Calculated properties

FeSi-type ruthenium monosilicide (001), 9.4 Å thin film by AM05 -> work function 4.59 eV
lanthanum yttrium sulfide (LaYS3) [P3m1] by HSE06@PBE -> calculated band gap 3.15 eV [experimental value: LaYS3 (P21/m): band gap = 2.0 eV (at an unstated temperature)]